Simulation summary

vacancy-ordered double perovskite Rb2PdI6 | HSE06+D3(BJ) | calculated Eg 0.4 eV
cubic ordered Cd0.75Zn0.25O [Pm-3m] | DFT-LDA | calculated Eg 0.0 eV [expt.: Cd0.75Zn0.25O (alloy, Fm-3m): optical gap 2.8 eV]
tetragonal HfCo2Si [P4/mmm], uniaxial strain ∥ [110]: +1% | rev-vdW-DF2 | calculated Eg 0.0 eV
trigonal ordered GaTe0.75Se0.25 [P3m1] | r2SCAN+rVV10 | calculated Eg 0.7 eV
AuBr [P42/ncm], -4.5% uniaxial strain along [100], other dimensions held | PBE0@PBE | calculated Eg 3.0 eV
tetragonal Ba2ScSbO6 [P4/mmm], P4/mmm-type order, 67% pairs of dissimilar atoms | DFT (PBE) | calculated Eg 2.3 eV [expt.: Ba2ScSbO6 (Fm-3m): band gap 4.2 eV (powder, diffuse reflectance)]
orthorhombic SiO2 [Pccn] | HSE06@PBE | calculated Eg 7.5 eV [expt.: SiO2 (phase not stated): band gap 9.0 eV (300 K)]
trigonal CdHgBe2S4 [P3m1], uniaxial strain ∥ [0001]: -1.5% | PBE+rVV10L | calculated Eg 1.0 eV